DFT results

Q: What does PET-OMat-S (machine-learned potential) give for the V_In⁰ defect in In2Ga3AlAs6 (space group #3) (24-atom supercell, elemental reference states)?
A: The defect formation energy is 2.98 eV.

Task: estimate the r²SCAN+rVV10 result for Fe5Sb4 (space group #44).
Answer: theoretical electronic band gap 0.00 eV

Q: What does MS-B86bl give for the (001) facet of Mg2GaAl2 (space group #10) (t_film = 6.9 Å)?
A: The electronic density of states near the Fermi level (within about 0.2 eV) is 0.383 states/eV per atom.

Task: estimate the PET-MAD-S 1.6 (machine-learned potential) result for the P_Ga⁰ defect (site 2 of 3) in InGa5P4As2 (space group #21) (24-atom supercell, elemental reference states).
Answer: defect formation energy 2.56 eV

Task: estimate the HSE06 result for Ag2SbS3 (space group #44) (remark: doubtful: the cell's symmetry or starting geometry may have kept it from a lower structure).
Answer: theoretical electronic band gap 0.00 eV

Q: What does SCAN give for a vanadium substitutional on Se in Li4SeO5 (space group #15) (1/4 substitution)?
A: The total magnetization of the cell is 1 Bohr magnetons and the maximum spin magnetic moment on a single atom is 0.513 Bohr magnetons.

Q: What does LDA give for the (010) facet of Pb4O2SBr2 (space group #12) (t_film = 6.1 Å)?
A: The VBM depth below vacuum is 5.17 eV.

Q: What does r²SCAN+D3(BJ) give for InGa5TeS5 (space group #8)?
A: The ρ is 4.336 g/cc, the mean distance to the closest neighbouring atom is 2.372 Å, the unit cell dimension a is 16.29 Å, the lattice parameter b is 3.715 Å, the cell length c is 11.79 Å and the lattice parameter β (conventional cell) is 126.2 deg.

Q: What does rSCAN give for TaNbSnTe6 (space group #8) (remark: doubtful: it includes the strain energy of another functional's geometry)?
A: The enthalpy of formation is -0.37 eV/atom.

Q: What does PBEsol give for a (110) film of Nb2IrPd (about 8 Å thick, with V for the outermost Nb)?
A: The mean distance to the closest neighbouring atom is 2.588 Å, the out-of-plane distance between the outermost atoms is 5.827 Å and the substituent–host nearest-neighbor distance in the film is 2.466 Å.

Task: estimate the mBEEF result for TiCo2Al2 (space group #160).
Answer: electronic density of states near the Fermi level (within about 0.2 eV) 0.834 states/eV per atom, spin polarization near EF -25.27 % and maximum spin magnetic moment on a single atom 1.339 Bohr magnetons

Q: What does r2SCAN give for the N_i⁰ defect in Ni2AgAl3 (space group #123) (24 atoms per supercell)?
A: The electronic density of states near the Fermi level (within about 0.4 eV) is 0.357 states/eV per atom.

Task: estimate the r2SCAN result for Mg4CdBeS3Te3 (space group #8).
Answer: CBM effective mass 0.28 mₑ

Q: What does HSE06 give for the (001) facet of ZrRh8Sb2 (space group #71) (t_film = 18.2 Å) (remark: doubtful: it includes the strain energy of another functional's geometry)?
A: The surface formation energy is 1.90 J/m2.

Q: What does MACE-MPA-0 (machine-learned potential) give for FeCoNi2Pt4 (space group #139) (remark: doubtful: the cell and its end members may not have kept one structure)?
A: The energy relative to the composition-weighted average of FeCoPt6 and FeCoNi6 in their Fm-3m forms is -44.49 meV atom⁻¹.

Task: estimate the LDA result for Na2LaSbTe2S2 (space group #10) (remark: doubtful: it includes the strain energy of another functional's geometry).
Answer: energy relative to the composition-weighted average of Na2LaSbTe4 and Na2LaSbS4 in their P2/m forms 24.58 meV atom⁻¹

Q: What does B1WC give for a neutral Na vacancy (site 3 of 3) in Na3LuCl6 (space group R3) (30-atom cell)?
A: The theoretical maximum gap around the Fermi energy is 6.308 eV, the theoretical gap between the highest occupied and lowest unoccupied levels is 0.000 eV, the total magnetization of the cell is 1 Bohr magnetons and the maximum spin magnetic moment on a single atom is 0.126 Bohr magnetons.

Task: estimate the HSE12s result for Lu6RuO12 (space group R-3).
Answer: maximum spin magnetic moment on a single atom 1.881 Bohr magnetons

Q: What does BEEF-vdW give for the (010) facet of La2WMoC3 (space group #8) (t_film = 8.5 Å)?
A: The electron work function is 3.21 eV.

Q: What does optB88-vdW give for the (001) facet of Ir2Rh (space group #141) (t_film = 5.7 Å)?
A: The electronic density of states near the Fermi level (within about 0.2 eV) is 1.415 states/eV per atom.

Task: estimate the PET-OMAD-S (machine-learned potential) result for In6N3PAs2 (space group #157).
Answer: compression modulus 79 GPa

Q: What does r2SCAN give for Pb2CdSeTe2 (space group #44)?
A: The enthalpy of formation is -0.51 eV/atom.

Task: estimate the LDA result for Mg3Y3Ir2Zn (space group #157).
Answer: electronic density of states near the Fermi level (within about 0.4 eV) 0.649 states/eV per atom

Q: What does PBEsol give for the Hg_Cu defect in Cu2MnGeS4 (space group #121) (1/8 substitution)?
A: The energy of substitution is 1.05 eV.

Q: What does HISS give for a neutral Pd-on-Sb antisite (4-fold site) in Ba2MgPd4Sb3 (space group P-4m2) (30-atom cell)?
A: The electronic density of states near the Fermi level (within about 0.4 eV) is 0.397 states/eV per atom.

Task: estimate the optPBE-vdW result for AuCuInSn3 (space group #156).
Answer: electronic density of states near the Fermi level (within about 0.4 eV) 0.385 states/eV per atom

Q: What does HSE06 give for the (010) facet of ZrTa2C3 (space group #15) (t_film = 4.8 Å)?
A: The electron work function is 3.37 eV.

Q: What does r²SCAN+SOC give for the (101) facet of La2SbO2 (space group #139) (t_film = 3.8 Å)?
A: The theoretical electronic band gap is 0.00 eV.
When La2SbO2 (anti-ThCr2Si2 type tetragonal, I4/mmm) is measured, the band gap is 0.17 eV (film, optical absorption).

Q: What does PET-OMAD-S (machine-learned potential) give for the (11-20) facet of Rh3Zn2Sb (space group #164) (t_film = 4.3 Å)?
A: The surface formation energy is 1.36 J/m2.

Task: estimate the HSE06 result for the (101) facet of Pd2AgCu3 (space group #123) (t_film = 11.4 Å) (remark: doubtful: it includes the strain energy of another functional's geometry).
Answer: surface formation energy 1.40 J/m2

Task: estimate the PBEsol result for the V_Mg⁰ defect in MgGa3 (space group #139) (36 atoms per supercell).
Answer: electronic density of states near the Fermi level (within about 0.4 eV) 0.389 states/eV per atom

Task: estimate the SOGGA result for the (110) facet of RuRhZnSn (space group #216) (t_film = 6.5 Å) (remark: doubtful: it includes the strain energy of another functional's geometry).
Answer: surface formation energy 1.94 J/m2